Hf6N2O (P-31m) | r²SCAN | a: 5.575 Å | cell parameter along the c axis: 5.110 Å | theoretical density: 13.46 g/cc | average nearest-neighbor distance ⟨dNN⟩: 2.243 Å | minimum first-shell coordination distance d_min of Hf: 2.238 Å | longest Hf bond length in the first coordination shell: 2.278 Å
trigonal Zr2CN (#156) | PBEsol | electronic density of states near the Fermi level (within about 0.4 eV): 0.250 states/eV per atom
NiPtAl2 (P4/mmm), +1.6% uniaxial strain along [001] | HSE06 | calculated energy band gap: 0.00 eV
tetragonal ordered Rb0.5K0.5CaP (#99) | WC (remark: doubtful: it includes the strain energy of another functional's geometry) | E_f: -0.81 eV atom⁻¹
hexagonal AuCu5 (#189) | r²SCAN | c-axis resistivity–mean free path product: 8.219 10⁻¹⁶ Ω m²
triclinic CaIn2PbIBr5 (#1) | HSE06 | E_f: -1.24 eV atom⁻¹
trigonal MgLaPt2Al2 (#164) | HSE12s+SOC | electronic density of states near the Fermi level (within about 0.2 eV): 0.487 states/eV per atom
AgScPbO4 (I-4) | r²SCAN (remark: doubtful) | directionally averaged hole effective mass (harmonic mean): 3.614 m₀
hexagonal SiC (silicon carbide) (#187), uniaxial [11-20] strain of +1% | HSE06 | calculated smallest valence-to-conduction band gap at the same k-point: 2.761 eV; vs observed: unstrained SiC (cubic, F-43m): smallest direct gap 6.0 eV (300 K)
L12 TiRh3, uniaxial [111] strain of +3% | BLYP | cell volume per atom: 15.2 Å3/atom; vs observed: unstrained TiRh3 (Pm-3m): volume 13.96 Å³/atom (diffraction)
CaMo2O4 (I41/amd), +3.6% uniaxial strain along [100], other dimensions held | LAK | net magnetization: 0.00 μ_B/atom
orthorhombic ScGaAlN3 (#44), pressure: 5 GPa | PBEsol | cell volume per atom: 9.5 Å3/atom
LiNbF6 (C2/m) | r²SCAN | mean Nb-site bond distance (CN = 6): 1.904 Å
AgAuIn2S4 (I-4) | WC | calculated energy band gap: 0.00 eV
GeSi3 (P-4m2), +0.75% biaxial strain in the (001) plane | PBEsol | lowest zone-center optical phonon frequency (negative if imaginary): 117.3 1/cm | in-plane (⊥ c) lattice thermal conductivity at 300 K: 75.05 W/m·K | direction-averaged lattice contribution to the thermal conductivity at 300 K with every element isotopically pure: 77.92 W/m·K; vs observed: Si0.75Ge0.25 (alloy, amorphous): thermal conductivity 0.76 W/(m K) (film, differential 3-omega)
Co2NiGa (F-43m) | PBEsol | calculated energy band gap: 0.00 eV
Ga4Al3As7 (R3m) | r²SCAN (remark: without LO-TO splitting) | highest optical phonon frequency at Γ: 386 1/cm
CuHg2GaS4 (I-4), on the lattice of CuHg2GaSe4 | rMGGAC (remark: doubtful: so small a gap may close between the k-points) | calculated energy band gap: 0.04 eV
stannite-type Ag2ZnGeSe4 | rev-vdW-DF2 | E_f: -0.26 eV atom⁻¹
tetragonal Zr2Co (#140) | BLYP | electronic density of states near the Fermi level (within about 0.2 eV): 1.194 states/eV per atom
rhombohedral InAl4P3N2 (#160) | SCAN | electronic density of states near the Fermi level (within about 0.2 eV): 0.053 states/eV per atom
tetragonal ordered Cs0.5K0.5NaTe (#99), -1.2% (110) biaxial strain | HSE06 | strain along the (110) plane normal: 0.891 %
orthorhombic Fe2Pd4CuPt (#65), pressure: 16 GPa | MACE-MPA-0 (machine-learned potential) | cell volume per atom: 13.4 Å3/atom
rhombohedral Sr2AsCl (#166), (0001)-plane biaxial strain: +3%, cell clamped out of plane | r²SCAN | lowest zone-center optical phonon frequency (negative if imaginary): 62.65 1/cm | ε∞ (isotropic average): 4.874 | n∞ (orientational average): 2.208